Calculated properties

When hexagonal AlHf6SiC4 (P-6m2) is calculated with PET-MAD-S 1.6 (machine-learned potential), the c44 is 129.9 GPa.

Experiment gives BiOCl (P4/nmm) a density of 7.72 g/cm³ (288 K). When orthorhombic BiOCl (Pnma) is calculated with PBE+D3(BJ), the ρ_calc is 7.437 g/cm³, the average nearest-neighbor distance ⟨dNN⟩ is 2.445 angstrom, the lattice parameter a is 7.139 angstrom, the b is 3.832 angstrom, the c lattice constant is 8.502 angstrom and the ⟨dNN⟩ (O site, 3-fold coordination) is 2.248 angstrom.

When hexagonal PbSrHf2O6 (lead strontium hafnium oxide) (P-6m2) is calculated with BLYP, the theoretical bandgap energy is 2.59 eV.

When C54 Al2Ru is calculated with DFT-PBE, the ΔHf is -0.70 eV atom⁻¹.

We ran mBJ on orthorhombic CaPbTi2O6 (calcium lead titanium oxide) (Pmm2) and found that its theoretical direct gap Eg,dir is 3.186 eV.

We ran MACE-MPA-0 (machine-learned potential) on Ba4PbZr5O15 (Cmmm) and found that its V/N is 15.3 Å^3/atom.

We ran DFT-PBE on rutile TiO2 (P42/mnm) (+2.25% biaxial strain in the (001) plane) and found that its strain energy is 10.03 meV/atom and its mean in-plane stress σ∥ (positive = tensile) is 6.802 GPa.

We ran PW91 on trigonal Cs2PtC2 (cesium platinum carbide) (P-3m1) (remark: doubtful) and found that its electron band mass is 0.35 m0.

When Sn3C2Ge (P3m1) is calculated with MACE-MPA-0 (machine-learned potential), the lowest zone-center optical phonon frequency (negative if imaginary) is 13.25 cm⁻¹.

We ran DFT-r2SCAN on BaMg2Sb2 (P-3m1) and found that its ΔHf is -0.95 eV atom⁻¹.

When Sc2FeAl3 (R-3m) is calculated with PET-OMat-S (machine-learned potential), the ΔHf is -0.46 eV atom⁻¹.

We ran HSE06@PBE on BiAgSeTe (R3m) and found that its theoretical direct gap Eg,dir is 1.322 eV.

When orthorhombic ordered Cd0.2Zn0.8S0.2Se0.8 (Imm2) (sheared by +2.4% between the [001] and [100] axes) is calculated with DFT-PBEsol, the hole conductivity effective mass (directional harmonic mean) is 0.234 m0, the strain energy is 1.477 meV/atom and the τ is 0.864 GPa.

When hexagonal In2NP (P-6m2) is calculated with PBE+D3, the average Fermi velocity is 2.289 10⁵ m/s.

When monoclinic BiTaSe4 (bismuth tantalum selenide) (Cm) is calculated with DFT-PBE, the ρ_calc is 6.699 g/cm³, the average nearest-neighbor distance ⟨dNN⟩ is 2.636 angstrom, the lattice parameter a is 14.04 angstrom, the b is 3.657 angstrom, the c lattice constant is 6.881 angstrom and the conventional-cell β is 97.98 deg.

When trigonal TiSnS4 (titanium tin sulfide) (P3m1) (+1% isotropic strain within the (0001) plane) is calculated with GW (G0W0 from PBE), the theoretical direct gap Eg,dir is 1.578 eV.

When orthorhombic ordered AlP0.75As0.25 (Amm2) is calculated with PET-OMat-S (machine-learned potential), the ΔHf is -0.59 eV atom⁻¹.

We ran MACE-MPA-0 (machine-learned potential) on tetragonal Cu2In2SnSb (copper indium tin antimonide) (P-4m2) and found that its compression modulus is 55 GPa.

When unstrained ZnO (P63mc) is measured, the volume is 11.90 Å³/atom (293 K, diffraction). We ran DFT-PBEsol on zincite (ZnO) (under uniaxial strain of -0.75% in the [11-20] direction) and found that its V/N is 11.8 Å^3/atom.

When tetragonal ordered Sc0.25Ga0.25Al0.5N (P-42m) (sheared by +1.5% between the [001] and [100] axes) is calculated with DFT (LDA), the theoretical direct gap Eg,dir is 3.499 eV.

When a sheet of BiSbTe3 is calculated with HSE06@PBE, the ionization potential (IP) is 5.16 eV.

When tetragonal ordered Mg0.5Zn0.5O (I-42d) (+0.5% isotropic strain within the (100) plane) is calculated with DFT-PBEsol, the strain energy is 0.141 meV/atom and the mean in-plane stress σ∥ (positive = tensile) is 0.450 GPa.

When MgLi2 (Fd-3m) (+2% biaxial strain in the (001) plane, other dimensions held) is calculated with SevenNet-0 (machine-learned potential), the strain energy is 2.693 meV/atom and the mean in-plane stress σ∥ (positive = tensile) is 1.045 GPa.

When tetragonal Ga2ZnGeO6 (I4/m) is calculated with DFT-PBEsol (remark: doubtful), the electron band mass is 0.99 m0.